{"compound": "Ba2Fe7O18", "space_group": "P-1", "method": "HSE06", "computed minimum direct band gap [eV]": 0.96}
{"compound": "Na3U3NpN8", "space_group": "R-3m", "method": "r²SCAN", "computed minimum direct band gap [eV]": 0.69, "computed band gap with SOC [eV]": 0.36}
{"compound": "LiBF4·H2O", "space_group": "Pnna", "method": "r²SCAN", "computed minimum direct band gap [eV]": 8.04}
{"compound": "NaV(NH3)O3", "space_group": "P6_3", "method": "r²SCAN", "computed minimum direct band gap [eV]": 4.20}
{"compound": "NaAlVF6", "space_group": "P-31c", "method": "HSE06", "computed minimum direct band gap [eV]": 4.34}
{"compound": "Sr3(SH)4S", "space_group": "P-3m1", "method": "HSE06", "computed minimum direct band gap [eV]": 4.54, "computed band gap with SOC [eV]": 4.10}
{"compound": "monoclinic GaAlO3", "space_group": "C2/m", "method": "HSE06", "computed minimum direct band gap [eV]": 5.21, "computed band gap with SOC [eV]": 5.14, "observed": "GaAlO3 (alloy, R-3c): band gap = 6.45 eV (film, XPS energy-loss onset)"}
{"compound": "RbAtF2", "space_group": "R-3m", "method": "HSE06", "computed minimum direct band gap [eV]": 2.78, "computed band gap with SOC [eV]": 2.13, "computed minimum direct band gap with spin-orbit coupling [eV]": 2.15}
{"compound": "Cs3Er(AsO4)2", "space_group": "P-3m1", "method": "HSE06", "remark": "4f levels left out", "computed minimum direct band gap [eV]": 6.04}
{"compound": "BiCoPa2O8", "space_group": "I-4", "method": "HSE06", "computed minimum direct band gap [eV]": 2.10, "computed band gap with SOC [eV]": 2.03}
{"compound": "C6H10Cl2Cu2N2O2", "space_group": "C2/c", "method": "HSE06", "computed minimum direct band gap [eV]": 4.28, "computed band gap with SOC [eV]": 4.24}
{"compound": "Tl2LaMnBr8", "space_group": "P-1", "method": "HSE06", "computed minimum direct band gap [eV]": 0.98, "computed band gap with SOC [eV]": 0.75}
{"compound": "HfV4S8", "space_group": "P6_3/mmc", "method": "HSE06", "computed minimum direct band gap [eV]": 1.21, "computed band gap with SOC [eV]": 1.19}
{"compound": "Cd3O2", "space_group": "Cc", "method": "r²SCAN", "computed minimum direct band gap [eV]": 1.24}
{"compound": "C6HOF5", "space_group": "P2_1/c", "method": "HSE06", "computed minimum direct band gap [eV]": 4.56, "computed band gap with SOC [eV]": 4.46}
{"compound": "KLi2SbS4", "space_group": "I-42m", "method": "r²SCAN", "computed minimum direct band gap [eV]": 2.57, "computed band gap with SOC [eV]": 2.56}
{"compound": "PtRhSnO6", "space_group": "P4_2nm", "method": "HSE06", "computed minimum direct band gap [eV]": 1.49}
{"compound": "Tl2CdNiF6", "space_group": "Fm-3m", "method": "HSE06", "computed minimum direct band gap [eV]": 4.67, "computed band gap with SOC [eV]": 4.55}
{"compound": "Ba3SrIrO6", "space_group": "R-3c", "method": "HSE06", "computed minimum direct band gap [eV]": 1.38}
{"compound": "CsLiTlSb", "space_group": "R3m", "method": "HSE06", "computed minimum direct band gap [eV]": 1.20, "computed band gap with SOC [eV]": 0.56, "computed minimum direct band gap with spin-orbit coupling [eV]": 0.85}
{"compound": "Pt2SnS6", "space_group": "C2/m", "method": "HSE06", "computed minimum direct band gap [eV]": 2.26, "computed band gap with SOC [eV]": 1.96, "computed minimum direct band gap with spin-orbit coupling [eV]": 2.27}
{"compound": "Na5AgP2", "space_group": "P63/mmc", "method": "HSE06", "computed minimum direct band gap [eV]": 1.24, "computed band gap with SOC [eV]": 1.21}
{"compound": "C8H6Cl2O2", "space_group": "P-1", "method": "HSE06", "computed minimum direct band gap [eV]": 4.54, "computed band gap with SOC [eV]": 4.36}
{"compound": "Cs2LiGeCl5", "space_group": "Cmc2_1", "method": "HSE06", "computed minimum direct band gap [eV]": 4.17, "computed band gap with SOC [eV]": 3.79}